- TlPb$_{2}$InS$_{4}$ (space group Cmmm, orthorhombic): r²SCAN optical dielectric constant 11.54
- Ca2Se (space group R-3m): PBE magnetic moment 0.00 μB/atom
- scandium monotelluride (space group Fm$\bar{3}$m, cubic): r2SCAN+rVV10 mean atomic volume 25.1 Å³ per atom; vs observed: ScTe (P63/mmc): volume = 24.71 Å³/atom (293 K, diffraction)
- RbB$_{5}$C (space group Pmc2$_{1}$, orthorhombic): r2SCAN, of the electrons alone, at long wavelengths index of refraction 2.437, birefringence δ 0.032
- BaIrP (space group P2$_{1}$3, cubic): r2SCAN+rVV10 calculated E$_{g}$ 0.00 eV
- KAu$_{3}$Te$_{2}$ (space group P$\bar{3}$m1, trigonal): HSE06 calculated E$_{g}$ 1.27 eV
- Zr$_{5}$Ir$_{3}$H (space group P6$_{3}$/mcm, hexagonal): a learned potential, quasi-harmonic to first order, on a structure that the potential relaxed and DFT didn't direction-averaged linear CTE at 300 K (MLIP) 9.1 ppm/°C, mean linear thermal expansion coefficient from 300 to 1000 K predicted by a machine-learning potential 9.8 ppm/°C, Grüneisen parameter γ at 300 K (MLIP) 2.16, MLIP-predicted isochoric thermal pressure coefficient at 300 K 4.77 MPa/K, linear thermal expansion coefficient along the a axis at 300 K from a machine-learning potential 7.1 ppm/°C, linear thermal expansion coefficient along the b axis at 300 K from a machine-learned potential 7.1 ppm/°C
- CsLuBeTe$_{3}$ (space group Cmcm, orthorhombic): r2SCAN+rVV10 D$_{calc}$ 5.76 g/cm3, formation energy with respect to competing phases 10 meV per atom, atomization energy per atom 3.99 eV atom⁻¹
- Ta$_{4}$N$_{5}$ (space group I4/m, tetragonal): PBEsol, at 300 K with vibrations PBEsol volume at 300 K including vibrational effects 11.10 Å³ per atom
- thorium nitride iodide (space group Pmmn, orthorhombic), ISPIN = 1: r2SCAN+rVV10 mean atomic volume 30.1 Å³ per atom
- Ti$_{2}$H (space group Pn$\bar{3}$m, cubic): r²SCAN r2SCAN electron-phonon resistivity at 300 K in the lowest-resistivity direction 40.16 micro-ohm cm
- Cu$_{2}$MgTe$_{2}$ (space group P$\bar{3}$m1, trigonal): r2SCAN+rVV10 conduction-band effective mass 0.21 m_e
- Th$_{2}$Tc$_{3}$Ga (space group R$\bar{3}$m, rhombohedral): PBEsol mean atomic volume 18.7 Å³ per atom
- PbInNbS2 (space group R3m): PBEsol D$_{calc}$ 7.19 g/cm3, D(E$_{F}$) 0.27 per eV per atom
- ErNb$_{3}$C$_{4}$ (space group P2/c, monoclinic): anisotropic Eliashberg theory in r2SCAN r2SCAN superconducting critical temperature from the anisotropic Eliashberg equations 15.3 K
- Be$_{5}$Al$_{3}$B$_{4}$ (space group I$\bar{4}$2m, tetragonal): isotropic Eliashberg theory in r2SCAN isotropic Eliashberg T$_{c}$ (r2SCAN) 0.0 K
- YCo$_{2}$B$_{2}$C (space group I4/mmm, tetragonal): PBEsol ΔE$_{f}$ -0.49 eV atom⁻¹
- LuRhSn (space group P-62m): r2SCAN+rVV10 intraband plasma frequency maximised over crystal directions 4.35 eV, plasma frequency anisotropy (ω$_{p}$,max − ω$_{p}$,min) 1.12 eV
- MoSb2O6 (space group Fmm2): r2SCAN+rVV10 mean atomic volume 14.0 Å³ per atom; vs observed: MoSb2O6 (P-1): volume = 14.05 Å³/atom (diffraction)
- Bi(HF2)3 (space group Pm-3): HSE06 magnetic moment 0.00 μB/atom
- huanzalaite (magnesium tungstate): HSE06 mean atomic volume 10.9 Å³ per atom; vs observed: volume = 11.00 Å³/atom (diffraction)
- MgZr$_{2}$S$_{4}$ (space group P2/m, monoclinic), wavelength: 633, thickness: 10: PBEsol volume-normalized absorption cross-section of a small spherical particle in water, averaged over λ = 400–700 nm 14.4 μm² per μm³, volume-normalized absorption cross-section of a small spherical particle in water, averaged over λ = 700–1350 nm 16.0 μm² per μm³, avg. imaginary dielectric constant from band-to-band transitions (800–2500 nm) 4.5
- TlSiH$_{2}$Br (space group P2$_{1}$/m, monoclinic): r²SCAN ε$_{∞}$ (r2SCAN) 4.30
- potassium tetrabromoaluminate (space group I4$_{1}$/a, tetragonal): HSE06 calculated E$_{g}$ 5.22 eV